Experimentally, In0.5Al0.5P (alloy, F-43m) has a smallest direct gap of 2.69 eV (film, 5 K). Within HSE03, ordered In<sub>0.5</sub>Al<sub>0.5</sub>P (P3m1) is found to have a theoretical max. energy gap near E<sub>F</sub> of 2.136 eV and a theoretical energy gap between occupied and unoccupied states of 2.136 eV.

Within PBE0@PBE, SnSi<sub>5</sub>C<sub>6</sub> (Cm) is found to have a theoretical max. energy gap near E<sub>F</sub> of 2.387 eV and a theoretical energy gap between occupied and unoccupied states of 2.387 eV.